cubic Fe₃Al₂Si₃O₁₂ in Ia3̄d, cubic / HSE06 / theoretical least direct gap 3.89 eV
trigonal SbTe₅ in P3̄m1, trigonal / r2SCAN+D4 / theoretical least direct gap 0.12 eV
Na2S2O7 in P-1 / r²SCAN / theoretical least direct gap 6.19 eV
orthorhombic BeAlRhO₄ in Pnma, orthorhombic / HSE06 / theoretical least direct gap 3.74 eV / density 5.45 g/cm³ / energy above competing phases -7 meV/atom
tetragonal La₂ReO₅ in I4/m, tetragonal / HSE06 / theoretical least direct gap 2.13 eV
triclinic Zn₈(NH₂)₃(OH)₂F₁₁ in P1, triclinic / HSE06 / theoretical least direct gap 4.88 eV / density 3.65 g/cm³ / energy above competing phases 22 meV/atom
rhombohedral ordered K₁.₅Na₁.₅BO₃ in R3̄c, rhombohedral / r2SCAN0 / theoretical least direct gap 4.94 eV / density 2.49 g/cm³ / energy above competing phases 65 meV/atom
CuZn2GaS4 in I-42m / HSE06 / theoretical least direct gap 2.58 eV / density 4.18 g/cm³ / energy above competing phases 2 meV/atom
hexagonal molybdenum sulfide selenide in P6̄m2, hexagonal / HSE06 / theoretical least direct gap 1.03 eV / theoretical band gap with spin-orbit coupling 0.89 eV [measured: MoSeS (P3m1): optical gap 1.78 eV (film, 1 layer, 0 K, photoluminescence of the neutral exciton)]
trigonal BaSr₂O₃ in P3̄m1, trigonal / HSE06 / theoretical least direct gap 4.15 eV / theoretical band gap with spin-orbit coupling 4.10 eV
triclinic TlCrGeSeS₃ in P1̄, triclinic / HSE06 / theoretical least direct gap 1.69 eV / theoretical band gap with spin-orbit coupling 1.65 eV
monoclinic ordered Cu₂Se₀.₃₇₅S₀.₆₂₅ in P2, monoclinic / HSE06 / theoretical least direct gap 1.70 eV